Computed values

CdSb2 (I4122) | LDA | volume 29.9 Å^3/atom
hexagonal SO3 (No. 182) | WC | volume 7.5 Å^3/atom; vs experiment: SO3 (Pna21): volume 14.34 Å³/atom (diffraction)
tetragonal BeO (No. 136), +0.5% biaxial strain in the (001) plane | Tersoff (force field) | volume 8.0 Å^3/atom; vs experiment: unstrained BeO (P42/mnm): volume 6.97 Å³/atom (diffraction)
tetragonal Zn4S2SeTe (No. 123) | r2SCAN | volume 18.9 Å^3/atom